First-principles data

| formula | symmetry | method | shear modulus μ [GPa] | Young's modulus E [GPa] | Poisson ratio (ν) | density [g/cm³] | bulk modulus [GPa] | universal anisotropy index A^U | measured |
|---|---|---|---|---|---|---|---|---|---|
| chalcopyrite zinc tin antimonide | - | r2SCAN+rVV10 | 27.2 | 69.0 | 0.27 | 5.72 | 50.1 | 0.56 | density 5.752 g/cm³ (chalcopyrite, X-ray), bulk modulus 52.6 GPa (polycrystal, from pulse-echo speeds of sound extrapolated to zero porosity) |
| V2CrIr2CuAl2 | P-4m2 | r²SCAN | 102 | 261 | 0.28 | 10.3 | 198 | 0.82 | - |
| Pt3Cd | Cmmm | r²SCAN | 65.2 | 178 | 0.36 | 18.1 | 215 | 0.67 | - |
| Sr₂OIF | #67 | r2SCAN+rVV10 | 16.2 | 41.7 | 0.29 | 4.62 | 31.3 | 1.9 | - |